First-principles data

Formula  Symmetry  System  Theory  Remark  Result  measured
tetragonal SrAuAl3 intermetallic  I4mm, no. 107  -  DFT-LDA  -  electronic density of states near the Fermi level (within about 0.2 eV) 0.376 states/eV per atom  -
Nb2Pb  I4/mmm  -  LDA+SOC  -  electronic density of states near the Fermi level (within about 0.2 eV) 0.477 states/eV per atom; average electron speed at the Fermi level 4.280 10⁵ m/s  -
full-Heusler TiRu2Ge  -  applied [110]–[001] shear of +5.4%  OFR2  -  electronic density of states near the Fermi level (within about 0.2 eV) 0.064 states/eV per atom; E_strained − E_unstrained 15.64 meV atom⁻¹; shear stress σs 6.723 GPa  -
tetragonal CrAu8 intermetallic  I4/mmm, no. 139  -  AM05  -  electronic density of states near the Fermi level (within about 0.2 eV) 0.365 states/eV per atom; spin polarization near the Fermi level -4.78 %; max. atomic spin moment ms 3.601 Bohr magnetons  -
cubic NbV3C4 (niobium vanadium carbide)  Pm-3m, no. 221  -  HSE06 hybrid DFT  -  electronic density of states near the Fermi level (within about 0.2 eV) 0.404 states/eV per atom; modulus of rigidity (Hill average) 250.5 GPa; E_VRH 601.5 GPa; elastic stiffness c11 712.4 GPa; elastic stiffness c12 146.0 GPa; elastic stiffness c44 230.9 GPa  -
Nb2Cr3Mo  R-3m  +1% biaxial strain in the (0001) plane  r2SCAN meta-GGA  -  electronic density of states near the Fermi level (within about 0.2 eV) 1.097 states/eV per atom; E_strained − E_unstrained 2.747 meV atom⁻¹; mean in-plane stress (negative in compression) 2.703 GPa  -
tetragonal TaCo2B2 (tantalum cobalt boride)  I4/mmm, no. 139  -0.75% equibiaxial strain in (110)  revTPSS  -  electronic density of states near the Fermi level (within about 0.2 eV) 0.526 states/eV per atom  -
tetragonal Mg2YSi2 (magnesium yttrium silicide)  I4/mmm, no. 139  -  LDA (VWN)  -  electronic density of states near the Fermi level (within about 0.2 eV) 0.422 states/eV per atom  -
trigonal W2MoSnC4 (tungsten molybdenum tin carbide)  P3m1, no. 156  -  AM05  -  electronic density of states near the Fermi level (within about 0.2 eV) 0.314 states/eV per atom  -
hexagonal Hf4InGaC2 (hafnium indium gallium carbide)  P-6m2, no. 187  -  r2SCAN+D3(BJ)  -  electronic density of states near the Fermi level (within about 0.2 eV) 0.254 states/eV per atom  -
CaAuCd3  I4mm  -  DFT-LDA  -  electronic density of states near the Fermi level (within about 0.2 eV) 0.508 states/eV per atom  -
tetragonal ordered AuIn0.5Al1.5  P-4m2, no. 115  -  SOGGA  -  electronic density of states near the Fermi level (within about 0.2 eV) 0.286 states/eV per atom  -
L12 Pt3In  Pm-3m  +3.6% uniaxial strain along [001], other dimensions held  HSE06 hybrid DFT  -  electronic density of states near the Fermi level (within about 0.2 eV) 0.625 states/eV per atom; average electron speed at the Fermi level 4.727 10⁵ m/s; E_strained − E_unstrained 18.00 meV atom⁻¹; uniaxial normal stress (compression negative) 9.289 GPa  -
cubic Cu3AsSe4  P-43m, no. 215  -  HSE06 hybrid DFT  -  electronic density of states near the Fermi level (within about 0.2 eV) 0.151 states/eV per atom; modulus of rigidity (Hill average) 25.71 GPa; E_VRH 68.05 GPa; elastic stiffness c11 85.57 GPa; elastic stiffness c12 53.71 GPa; elastic stiffness c44 35.43 GPa  Cu3AsSe4 (I-42m): shear modulus 25.2 GPa (298 K, ultrasound), Young's modulus 70 GPa (298 K)
cubic WMnNiAl intermetallic  F-43m, no. 216  applied [001]–[110] shear of +3%  rMS-RPBEl  -  electronic density of states near the Fermi level (within about 0.2 eV) 1.048 states/eV per atom; average electron speed at the Fermi level 2.720 10⁵ m/s; E_strained − E_unstrained 4.846 meV atom⁻¹; shear stress σs 3.888 GPa  -
trigonal ordered ZrS1.5Te0.5  P3m1, no. 156  -  DFT-LDA  -  electronic density of states near the Fermi level (within about 0.2 eV) 0.248 states/eV per atom  -
CoPt3  Pm-3m  -  DFT-LDA  -  electronic density of states near the Fermi level (within about 0.2 eV) 1.464 states/eV per atom; average electron speed at the Fermi level 3.038 10⁵ m/s; spin polarization near the Fermi level -40.99 %; max. atomic spin moment ms 1.989 Bohr magnetons  ordered moment 1.64 μB (for Co, polarized neutron diffraction)
rhombohedral Mg2NiCu3 intermetallic  R-3m, no. 166  -  r2SCAN meta-GGA  -  electronic density of states near the Fermi level (within about 0.2 eV) 0.340 states/eV per atom; isotropically averaged Drude plasma energy 5.341 eV; bare in-plane plasma frequency ωp,ab 5.585 eV; c-axis unscreened plasma energy 4.818 eV; product of resistivity and electron mean free path, averaged over directions 12.01 10⁻¹⁶ Ω m²; ρλ figure of merit for basal-plane transport 11.19 10⁻¹⁶ Ω m²  -
BaCdSn  P63/mmc  -  DFT-LDA  -  electronic density of states near the Fermi level (within about 0.2 eV) 0.235 states/eV per atom  -
trigonal TaWN (tantalum tungsten nitride)  P31m, no. 157  with the lattice vectors of TaNbN  HSE06 hybrid DFT  -  electronic density of states near the Fermi level (within about 0.2 eV) 0.348 states/eV per atom  -
hexagonal LuIr intermetallic  P63/mmc, no. 194  -  HISS  doubtful: it relaxed to a cell whose proportions differ from the given one's by over 8%  electronic density of states near the Fermi level (within about 0.2 eV) 0.374 states/eV per atom; average electron speed at the Fermi level 4.382 10⁵ m/s  -
In3N2  R-3m  -  rVV10  -  electronic density of states near the Fermi level (within about 0.2 eV) 0.170 states/eV per atom; modulus of rigidity (Hill average) 44.61 GPa; E_VRH 114.7 GPa; elastic stiffness c11 169.8 GPa; elastic stiffness c12 63.24 GPa; elastic stiffness c13 42.10 GPa  -
ScMo5  P4/mmm  -  vdW-DF-cx  -  electronic density of states near the Fermi level (within about 0.2 eV) 0.752 states/eV per atom  -
orthorhombic NbWB2 (niobium tungsten boride)  Amm2, no. 38  -  DFT-LDA  -  electronic density of states near the Fermi level (within about 0.2 eV) 0.363 states/eV per atom; average electron speed at the Fermi level 6.001 10⁵ m/s  -